Calculated properties

AgMnO2 in C2/m, monoclinic, (100) plane strained biaxially by -2% | HSE06 hybrid DFT (remark: not the ground state) | calculated band-gap energy: 2.0 eV [expt.: unstrained AgMnO2 (C2/m): band gap 1.43 eV (powder, indirect optical transition)]
ordered LiTa0.5Nb0.5O3 in Imm2, orthorhombic | HISS | calculated band-gap energy: 4.9 eV
Ga4Al2N4SbP in Cm, monoclinic, (100) plane strained biaxially by -1.5% | HSE06 hybrid DFT | calculated band-gap energy: 0.0 eV
SrPtAs2O8 in C2/m, on the lattice of BaPtAs2O8 | GW (G0W0@r²SCAN) | calculated band-gap energy: 3.5 eV
CdN6 in C2, monoclinic, at p = 15 GPa | GGA-PBEsol | calculated band-gap energy: 1.4 eV
Ta7W in Cmmm, orthorhombic | HSE06 hybrid DFT | calculated band-gap energy: 0.0 eV
SnGeBi2S5 in R3m | HSE06 hybrid DFT (remark: doubtful: the gap is so narrow that the bands may be crossed or inverted) | calculated band-gap energy: 0.1 eV
AgGaAl5 in P4/mmm, tetragonal | GGA-PBEsol | calculated band-gap energy: 0.0 eV